Computed values

Calculations on ceria (CeO2) in Fm-3m, no. 225 with PET-OMat-S (machine-learned potential) yield a longitudinal speed of sound in a polycrystal of 6.187 km/s, a transverse speed of sound in a polycrystal of 3.181 km/s and an elastic Debye temperature of 444.4 K. As measured, it has a longitudinal speed of sound of 6.357 km/s (cubic fluorite, ceramic, ultrasonic time of flight in Paris-Edinburgh press), a transverse speed of sound of 3.39 km/s (cubic fluorite, ceramic, ultrasonic time of flight in Paris-Edinburgh press) and a Debye temperature of 455 K (polycrystal, calorimetric, T^3 term of the heat capacity below 10 K).
With SOGGA, we obtain for FePt4Pd3 in I4/mmm, no. 139 a volume of 14 Å³/atom.
With PET-MAD-S 1.6 (machine-learned potential), we obtain for RhAuCd2In2 in P4/mmm, no. 123 (periodic 2/2 multilayer) a shear modulus (Hill average) of 12.19 GPa, a Young's modulus (Hill average) of 34.72 GPa, an elastic constant C11 of 89.78 GPa, an elastic constant C12 of 71.89 GPa, an elastic constant C13 of 66.80 GPa and an elastic constant C33 of 92.98 GPa.
Calculations on In2SeSH2 in P1, no. 1 (periodic 1/1 multilayer) with rev-vdW-DF2 yield a hole mass (harmonic mean over directions) of 2.356 m_e.
Calculations on rock-salt PbSe in Fm-3m, no. 225 with PET-MAD-S 1.6 (machine-learned potential) yield a longitudinal speed of sound in a polycrystal of 3.094 km/s, a transverse speed of sound in a polycrystal of 1.655 km/s and an elastic Debye temperature of 178.0 K. As measured, it has a longitudinal speed of sound of 3220 m/s (NaCl type), a transverse speed of sound of 1760 m/s (NaCl type) and a Debye temperature of 138 K (200 K, calorimetric).
Calculations on Sc4SnGeS2 in P2/m (1 + 1 superlattice) with optB88-vdW yield a density of states within about 0.4 eV of the Fermi level of 0.621 states/eV per atom.
With HSE06, we obtain for LaYTa2O8 in Cm, no. 8 (periodic 1/1 multilayer) a volume of 13 Å³/atom.
Calculations on VCoSi2 in P4/nmm, no. 129 with RPA@r²SCAN yield a formation energy of -0.3 eV/atom.